* Ru$_{3}$W$_{5}$ (P$\bar{4}$m2, no. 115): r2SCAN meta-GGA cell volume per atom 15.2 A^3/atom
* vanadium(III) chloride (VCl$_{3}$) (R$\bar{3}$c, no. 167): DFT (PBEsol) cell volume per atom 20.1 A^3/atom; vs measured: VCl3 (R-3): volume = 22.62 Å³/atom (diffraction)
* LuScIn4S8 (C2/m): SG4 cell volume per atom 23.3 A^3/atom
* Cu2CdSiSeTe3 (Cm), -2% uniaxial strain along [100]: HSE06 hybrid DFT cell volume per atom 26.6 A^3/atom